Simulation summary

r2SCAN+DMFT at 600 K with a fixed double counting, paramagnetic run on Ti2CuGa (P4/mmm, No. 123) finished: DMFT gap in the paramagnetic phase = 0.0 eV, DMFT mass enhancement 1/Z = 1.40, Sommerfeld parameter γ per f.u. in dynamical mean-field theory (DMFT) = 16.0 mJ/(mol K²), largest single-axis instantaneous local moment from dynamical mean-field theory = 1.64 Bohr magnetons, largest persistent on-site moment along one axis in the paramagnetic DMFT solution = 0.37 Bohr magnetons
PBEsol+DMFT at 600 K with a fixed double counting, paramagnetic run on CoCu8 (I4/mmm, No. 139) finished: DMFT gap in the paramagnetic phase = 0.0 eV, DMFT mass enhancement 1/Z = 2.62, Sommerfeld parameter γ per f.u. in dynamical mean-field theory (DMFT) = 38.5 mJ/(mol K²), largest single-axis instantaneous local moment from dynamical mean-field theory = 1.64 Bohr magnetons, largest persistent on-site moment along one axis in the paramagnetic DMFT solution = 1.15 Bohr magnetons
PBEsol+DMFT at 600 K with U = 6.9 eV, paramagnetic run on BiCoO3 (Pnma, No. 62), u: 6.9, double counting: following, bands: pbesol, kelvin: 600 finished: DMFT gap in the paramagnetic phase = 2.2 eV, largest persistent on-site moment along one axis in the paramagnetic DMFT solution = 3.64 Bohr magnetons, largest single-axis instantaneous local moment from dynamical mean-field theory = 3.68 Bohr magnetons; vs experiment: BiCoO3 (tetragonal perovskite, P4mm): band gap = 1.7 eV (powder, soft X-ray emission and absorption)
PBEsol+DMFT at 600 K with a fixed double counting, paramagnetic run on NbMn2NiAs2 (Pmc2_1, No. 26) finished: DMFT gap in the paramagnetic phase = 0.0 eV, largest single-axis instantaneous local moment from dynamical mean-field theory = 3.65 Bohr magnetons, DMFT persistent local moment = 3.49 Bohr magnetons